Calculated properties

[HSE06 hybrid DFT] ZrGd3O5N in Cmc21: formation energy = -3.16 eV per atom
[r2SCAN meta-GGA] Hf3Sc6Ag2Sr6Ba6Li4O24Te6 in F222: formation energy = -2.96 eV per atom
[r2SCAN meta-GGA] ZnNb4C2 in P63/mmc: formation energy = -0.48 eV per atom
[HSE06+D3] Mo2BaO5F4 in P21: formation energy = -2.53 eV per atom
[r2SCAN+rVV10] InTe in Cmcm: formation energy = -0.33 eV per atom [experiment: InTe (I4/mcm): formation enthalpy -71.2 kJ/mol (298.15 K, direct synthesis in a calorimetric bomb)]
[r2SCANh] Zn15SrS16 in Pc: formation energy = -1.09 eV per atom
[r2SCAN+D4] Li3Zr2Ir4Te12 in P-3m1: formation energy = -0.68 eV per atom
[r2SCAN meta-GGA] Y2CoIn in P4/mmm: formation energy = -0.38 eV per atom
[r2SCAN+rVV10] ScLa3O in Pm-3m: formation energy = -1.25 eV per atom
[r2SCAN meta-GGA] Nb3SrF9 in P-1: formation energy = -3.23 eV per atom
[r2SCAN+rVV10] UNF3 in R-3c: formation energy = -2.87 eV per atom
[r2SCAN+U] TlNi2GeVO7 in R-3: formation energy = -1.73 eV per atom
[r2SCAN meta-GGA] La8Rb8Cs16H4OF42 in P1: formation energy = -3.21 eV per atom
[r2SCAN meta-GGA] Ba3NiNb2O9 in P-3m1: formation energy = -2.96 eV per atom
[r2SCAN+rVV10] AsS3 in P1: formation energy = -0.05 eV per atom
[r2SCAN+rVV10] Cu3NaS2 in I-42d: formation energy = -0.49 eV per atom
[r2SCAN+U] V15KF48 in P-1: formation energy = -3.14 eV per atom
[DFT (PBEsol)] Pd8Sr3CsGe2As6 in P4/mmm: formation energy = -0.69 eV per atom
[r2SCAN meta-GGA] Al2BiYO6 in Pmn21: formation energy = -2.93 eV per atom
[HSE06+D3] BiLuO4 in P4/nbm: formation energy = -2.08 eV per atom
[r2SCANh] BeBaSe2 in I-42d: formation energy = -1.57 eV per atom
[r2SCAN+rVV10] Si2O3S in C2/m: formation energy = -2.35 eV per atom
[DFT (PBEsol)] Ca3CsO in P4mm: formation energy = -1.13 eV per atom
[r2SCAN meta-GGA] NiScSi2 in Cmcm: formation energy = -0.67 eV per atom
[r2SCAN meta-GGA] Ti5RbO8 in Cm: formation energy = -2.98 eV per atom
[r2SCAN meta-GGA] CdCaRb2F6 in P4/mcc: formation energy = -3.22 eV per atom
[r2SCAN+rVV10] Al9Ir9Ba2 in P4/nmm: formation energy = -0.89 eV per atom
[r2SCAN meta-GGA] Li2Zr7N10 in C2/m: formation energy = -1.67 eV per atom
[r2SCAN+rVV10] Al2In2Ba in I4/mmm: formation energy = -0.37 eV per atom
[HSEsol] SnInZnCu3O6 in C2: formation energy = -1.25 eV per atom
[r2SCAN meta-GGA] K2Mg[B6O7(OH)6]2·4H2O in P-1: formation energy = -1.91 eV per atom
[r2SCAN meta-GGA] Rb4V2O7 in C2/m: formation energy = -2.46 eV per atom